Simulation summary

WCrN2 (P3m1), on the lattice of WMoN2
functional: DFT (PBE)
remark: doubtful
mean Fermi velocity ⟨v_F⟩: 3.110 10⁵ m/s

cubic ZnPt (No. 221)
functional: WC
remark: doubtful
mean Fermi velocity ⟨v_F⟩: 5.505 10⁵ m/s

hexagonal HfN (No. 194)
functional: DFT (PBEsol)
remark: doubtful
mean Fermi velocity ⟨v_F⟩: 4.905 10⁵ m/s

trigonal InGaNSb (No. 156), biaxially strained by +3% in the (0001) plane
functional: DFT (PBEsol)
remark: doubtful
mean Fermi velocity ⟨v_F⟩: 4.100 10⁵ m/s
strain energy E_s: 14.97 meV/atom

trigonal BaSi2 (P-3m1), +4.5% shear strain between [11-20] and [0001]
functional: WC
remark: doubtful
mean Fermi velocity ⟨v_F⟩: 5.712 10⁵ m/s

InAs (P4/nmm)
functional: DFT-LDA
remark: doubtful
mean Fermi velocity ⟨v_F⟩: 5.148 10⁵ m/s

tetragonal AlCu (No. 129)
functional: DFT (PBEsol)
remark: doubtful
mean Fermi velocity ⟨v_F⟩: 9.087 10⁵ m/s

cubic HgSb3 (No. 221)
functional: DFT (PBEsol)
remark: doubtful
mean Fermi velocity ⟨v_F⟩: 6.659 10⁵ m/s

rhombohedral NiAg (No. 166)
functional: r2SCAN meta-GGA
mean Fermi velocity ⟨v_F⟩: 3.956 10⁵ m/s
maximum local spin moment: 0.592 Bohr magnetons

WMoN2 (Pmm2), +2% uniaxial strain along [100], other dimensions held
functional: DFT-LDA
mean Fermi velocity ⟨v_F⟩: 5.083 10⁵ m/s

hexagonal ZrN (No. 194), biaxially strained by +3% in the (0001) plane
functional: DFT-LDA
remark: doubtful
mean Fermi velocity ⟨v_F⟩: 4.678 10⁵ m/s

cubic AuAl3 (No. 225)
functional: DFT (PBEsol)
mean Fermi velocity ⟨v_F⟩: 10.03 10⁵ m/s

cubic Fe3Ge (No. 221)
functional: DFT (PBE)
mean Fermi velocity ⟨v_F⟩: 2.879 10⁵ m/s
maximum local spin moment: 2.318 Bohr magnetons
lab value: ordered moment 2.2 μB (for Fe, magnetization and Mossbauer spectroscopy)

rhombohedral BePbSTe (No. 160)
functional: rev-vdW-DF2
mean Fermi velocity ⟨v_F⟩: 11.29 10⁵ m/s

CsCl-type RhIn (No. 221)
functional: DFT (PBE)
remark: doubtful
mean Fermi velocity ⟨v_F⟩: 3.750 10⁵ m/s

awaruite (Ni3Fe), (001) in-plane biaxial strain of +3%, no out-of-plane cell relaxation
functional: DFT-LDA
remark: doubtful
mean Fermi velocity ⟨v_F⟩: 2.653 10⁵ m/s

L12 Pt3Ag
functional: DFT (PBEsol)
remark: doubtful
mean Fermi velocity ⟨v_F⟩: 4.041 10⁵ m/s

tetragonal InBi (No. 129), uniaxial strain ∥ [001]: -1.2%
functional: DFT (PBE)
mean Fermi velocity ⟨v_F⟩: 6.406 10⁵ m/s
strain energy E_s: 0.231 meV/atom
uniaxial stress (tension positive): -0.189 GPa

NiCu (Cmmm)
functional: DFT-LDA
mean Fermi velocity ⟨v_F⟩: 3.181 10⁵ m/s

rhombohedral PdCoOS (No. 160), (11-20) in-plane biaxial strain of +2%, no out-of-plane cell relaxation
functional: LAK
mean Fermi velocity ⟨v_F⟩: 4.646 10⁵ m/s
strain energy E_s: 12.26 meV/atom
mean in-plane stress (negative in compression): 6.803 GPa

hexagonal Ti (No. 191)
functional: DFT (PBE)
mean Fermi velocity ⟨v_F⟩: 2.212 10⁵ m/s

rhombohedral CoRu (No. 166), cell parameters taken from CoFe
functional: DFT (PBEsol)
mean Fermi velocity ⟨v_F⟩: 4.589 10⁵ m/s
maximum local spin moment: 0.000 Bohr magnetons

cubic Cd (No. 225)
functional: r2SCAN meta-GGA
remark: doubtful
mean Fermi velocity ⟨v_F⟩: 13.89 10⁵ m/s

Ni2NH (P-4m2), at 4 GPa
functional: DFT (PBE)
mean Fermi velocity ⟨v_F⟩: 1.833 10⁵ m/s